Simulation summary

scheelite-type ScVO4 (I41/a), -1.5% biaxial strain in the (001) plane
functional: DFT-HSE06
atomic volume: 10.2 Å3/atom
experiment: unstrained ScVO4 (I41/amd): volume = 11.79 Å³/atom (296 K, diffraction)

GaAlTeSSe (P1)
functional: SCAN+rVV10
atomic volume: 25.9 Å3/atom

AgGaSTe (Cc, no. 9)
functional: DFT-r2SCAN
atomic volume: 25.8 Å3/atom

L12 HfPt3 (Pm-3m), -0.75% biaxial strain in the (001) plane
functional: SevenNet-0 (machine-learned potential)
atomic volume: 16.3 Å3/atom
experiment: unstrained HfPt3 (P63/mmc): volume = 15.83 Å³/atom (diffraction)